Q: What does HSE06 give for Ag2ZnSnSe3S (Cm)?
A: The calculated electronic band gap is 0.8 eV.

Q: What does LDA give for BaIr2Cu (R3m) (-2.4% biaxial strain in the (0001) plane)?
A: The mean density of states in a window of roughly ±0.2 eV centred on EF is 1.008 states/eV per atom and the mean Fermi speed is 2.686 10⁵ m/s.

Q: What does r²SCAN+SOC give for La2YGa (P4/mmm) (remark: doubtful)?
A: The mean density of states in a window of roughly ±0.2 eV centred on EF is 0.931 states/eV per atom.

Task: estimate the vdW-DF2 result for Y2PtP (Amm2).
Answer: atomic volume 24 Å^3/atom

Q: What does PBEsol give for TaGa2Al (I4/mmm)?
A: The electrical resistivity at 300 K is 30 uOhm cm.

Task: estimate the SOGGA result for In4AlAs2P3 (Imm2).
Answer: atomic volume 25 Å^3/atom

Task: estimate the LDA result for InGa2BP4 (R3m) (+1% biaxial strain in the (0001) plane).
Answer: E_strain 2.186 meV/atom and average in-plane stress (tensile positive) 1.826 GPa

Q: What does PBEsol give for ZrNi2Zn3 (P6/mmm)?
A: The single-crystal elastic constant C33 is 265.3 GPa, the single-crystal elastic constant C44 is 69.47 GPa, the Poisson's ratio (Voigt–Reuss–Hill average) is 0.303, the isotropic aggregate VP is 5.469 km/s, the aggregate shear-wave velocity VS is 2.908 km/s and the elastic-constant Debye temperature TD is 403.4 K.

Q: What does WC give for Tl2HgSiSe4 (I-42m) ([110], [001] shear strain component = +3.6%)?
A: The calculated direct band gap is 0.850 eV.

Q: What does LDA give for ScAgGa (P-6m2) (ε_[1-100] = +0.75%, uniaxial)?
A: The mean density of states in a window of roughly ±0.2 eV centred on EF is 0.718 states/eV per atom, the mean Fermi speed is 4.316 10⁵ m/s, the E_strain is 0.528 meV/atom and the uniaxial stress (tension positive) is 1.270 GPa.

Q: What does PBEsol give for Hf2N (I41/amd) (remark: doubtful)?
A: The free-carrier plasma energy in the ab plane is 3.403 eV.

Task: estimate the TM result for CsRhTe2 (R-3m).
Answer: conduction-band effective mass 0.21 m_0

Task: estimate the WC result for Hf3TiC4 (P4/mmm).
Answer: atomic volume 12 Å^3/atom

Experimentally, MnCoGe (P63/mmc) has an ordered moment of 2.4 μB (hexagonal Ni2In-type, for Mn, NMR).
Task: estimate the r2SCAN result for hexagonal MnCoGe.
Answer: mean density of states in a window of roughly ±0.2 eV centred on EF 0.396 states/eV per atom, electron spin polarization in an energy window around EF -2.36 % and maximum atom-resolved spin moment 3.656 μ_B

Task: estimate the HSE06 result for AgInSnTe4 (I-4).
Answer: calculated direct band gap 1.311 eV

Task: estimate the PBEsol result for Cu2GaAlO4 (P-6m2) (remark: doubtful: two programs disagree under PBEsol).
Answer: harmonic mean of the directional hole effective masses 1.717 m_0